Calculated properties

Calculations on scheelite-type CaMoO4 (space group I41/a) (-2% biaxial strain in the (001) plane) with SevenNet-0 (machine-learned potential) yield a V/N of 13.2 Å³ per atom. As measured, unstrained CaMoO4 (I41/a) has a volume of 12.99 Å³/atom (298 K, diffraction). With PET-OMat-S (machine-learned potential), we obtain for orthorhombic Y$_{4}$BiSb$_{3}$ (space group Cmmm) (at 2 GPa) a V/N of 29.4 Å³ per atom.